Computed values

At the DFT-PBEsol level, KNaMg2Ge4O10F2 [C2/m, monoclinic] (with the lattice vectors of KNaMg2Si4O10F2) (remark: without LO-TO splitting) shows a top optical phonon of 911 cm⁻¹.
At the MACE-MPA-0 (machine-learned potential) level, Fe3CoPd2 [P4/mmm] (remark: without LO-TO splitting) shows a top optical phonon of 227 cm⁻¹.
At the DFT (LDA) level, GaBrI2 [C2/m] (at 3 GPa) (remark: without LO-TO splitting) shows a top optical phonon of 291 cm⁻¹.
At the DFT (LDA) level, alpha-GeSe [Pnma, orthorhombic] (uniaxial strain ε = -0.5% along [010]) (remark: without LO-TO splitting) shows a top optical phonon of 219 cm⁻¹. As measured, unstrained GeSe (gamma, hexagonal layered, P63mc) has a highest zone-centre phonon of 269 cm⁻¹ (Raman spectroscopy).
According to SevenNet-l3i5 (machine-learned potential), La3LuLi4O4 [I4mm, tetragonal] (remark: doubtful: it relaxed to a cell whose proportions differ from the given one's by over 8%; without LO-TO splitting) has a top optical phonon of 576 cm⁻¹.
According to DFT (r2SCAN), Cd3Zn2STe4 [Cm, monoclinic] (-1.2% (010) biaxial strain) (remark: without LO-TO splitting) has a top optical phonon of 290 cm⁻¹.
At the HISS level, Mg2YCo2 [I4/mmm] (remark: doubtful: it relaxed to a cell whose proportions differ from the given one's by over 8%; without LO-TO splitting) shows a top optical phonon of 319 cm⁻¹.
At the DFT-PBEsol level, Al2NP [Pmc21] (at 8 GPa) (remark: without LO-TO splitting) shows a top optical phonon of 720 cm⁻¹.